Computed values

LiYS2 (#141)
functional: DFT-HSE06
theoretical widest DOS gap near the Fermi level EF: 2.949 eV
theoretical HOMO-LUMO gap: 2.949 eV

hafnium trisulfide (#11), Mg_{Hf}, doped with 25% magnesium
functional: HSE06+D3
remark: doubtful: the cells may be in different spin or electronic states, so their differences needn't come from the stated change
theoretical widest DOS gap near the Fermi level EF: 2.226 eV
theoretical HOMO-LUMO gap: 2.226 eV
experimental value: undoped HfS3 (ZrSe3 type, P21/m): optical gap = 2.8 eV (optical absorption)

Na2H4NiSe2O10 (#2), Cl_{O} (site 4 of 5), substituted fraction x = 1/20
functional: DD-r2SCANH
remark: doubtful
theoretical widest DOS gap near the Fermi level EF: 3.654 eV

Mg6TiO8 (Fm-3m)
functional: B3PW91
theoretical widest DOS gap near the Fermi level EF: 5.651 eV
theoretical HOMO-LUMO gap: 5.651 eV

Ga3AlPAs3 (#7), neutral V_{As} (next to 2 Al and 2 Ga), 32-atom host supercell
functional: DFT-HSE06
theoretical widest DOS gap near the Fermi level EF: 0.240 eV
theoretical HOMO-LUMO gap: 0.000 eV

InGaAl2S6 (#15), neutral V_{S} (next to 1 Al, 1 Ga and 1 In), 40-atom host supercell
functional: DFT-PBEsol
theoretical widest DOS gap near the Fermi level EF: 1.325 eV
theoretical HOMO-LUMO gap: 1.325 eV

Hf3SiO8 (#215), Ge_{Si}, substituted fraction x = 1/4
functional: DFT-HSE06
theoretical widest DOS gap near the Fermi level EF: 6.033 eV
theoretical HOMO-LUMO gap: 6.033 eV

InGaAl3N5 (#44), neutral V_{Al} (site 2 of 3), 50-atom host supercell
functional: DFT-PBEsol
remark: doubtful
theoretical widest DOS gap near the Fermi level EF: 1.230 eV

magnesium chromite (#141), Cd_{Cr}, substituted fraction x = 1/8
functional: optB88-vdW
remark: doubtful: the moment doesn't fit the electron count, so bands are partly filled on this k-mesh
theoretical widest DOS gap near the Fermi level EF: 1.407 eV
theoretical HOMO-LUMO gap: 0.000 eV
experimental value: MgCr2O4 (Fd-3m): band gap = 3.1 eV (nanostructure)

In2Al3PAs4 (#119), neutral V_{Al} (next to 2 As and 2 P), 30-atom host supercell
functional: DFT-HSE06
theoretical widest DOS gap near the Fermi level EF: 1.473 eV
theoretical HOMO-LUMO gap: 0.000 eV

Al2B5N7 (#8), neutral V_{N} (site 4 of 4), 42-atom host supercell
functional: DFT-HSE06
theoretical widest DOS gap near the Fermi level EF: 2.779 eV
theoretical HOMO-LUMO gap: 0.000 eV

K2NiF4-type Ba2ZrO4, Sr_{Zr}, substituted fraction x = 1/5
functional: WC
theoretical widest DOS gap near the Fermi level EF: 3.358 eV
theoretical HOMO-LUMO gap: 0.000 eV